LaScAlN3 (P3m1) (on the lattice of YScAlN3) was studied in DFT (PBE), where its computed band gap equals 0.00 eV.
B2 AlIr was studied in DFT (PBE) (remark: doubtful), where its density of states within about 0.2 eV of the Fermi level equals 0.281 states/eV per atom.
cubic perovskite barium titanate (-3.6% uniaxial strain along [111]) was studied in revPBE, where its energy relative to the unstrained cell equals 16.11 meV/atom and its uniaxial stress, positive in tension equals -10.90 GPa.
In the lab, In0.8Al0.2P (P63mc) shows a band gap of 1.8 eV (nanostructure, 300 K, broad cathodoluminescence peak assigned to the shell). ordered In0.8Al0.2P (Imm2) (-2.4% biaxial strain in the (100) plane, other dimensions held) was studied in HSE06@PBE, where its computed smallest direct gap equals 1.818 eV.
Within rSCAN, Co2NiIn (I4/mmm) is found to have a net moment of 0.97 μB/atom.
Sc2AlInN4 (Imma) (Imma order with 46% unlike pairs) was studied in PET-MAD-S 1.6 (machine-learned potential), where its volume equals 10.9 Å³/atom.
HfTiSi2 (Cmmm) was studied in DFT (PBE), where its density of states within about 0.2 eV of the Fermi level equals 0.530 states/eV per atom.
ordered W0.75Mo0.25O3 (P4) was studied in MACE-MPA-0 (machine-learned potential), where its volume equals 14.4 Å³/atom.
Within DFT (PBE), a 2D sheet of VSSe is found to have a lattice constant a of 3.256 Å, a lattice constant b of 5.663 Å, a mean distance to the nearest neighbour of 2.385 Å, a height between the outermost atoms of 3.183 Å, a shortest distance from V to its first shell of neighbours of 2.329 Å and a longest distance from V to its first shell of neighbours of 2.526 Å.
Within PET-OMat-S (machine-learned potential), Ni2AgSn (Fm-3m) (+2.4% biaxial strain in the (111) plane) is found to have a volume of 15.2 Å³/atom.
SmLaSb2Te2 (P4mm) was studied in DFT (PBEsol), where its energy of formation equals -1.19 eV/atom.
Within DFT (PBEsol), ScIn2AlN4 (P3m1) (remark: without LO-TO splitting) is found to have a top optical phonon of 720 cm-1.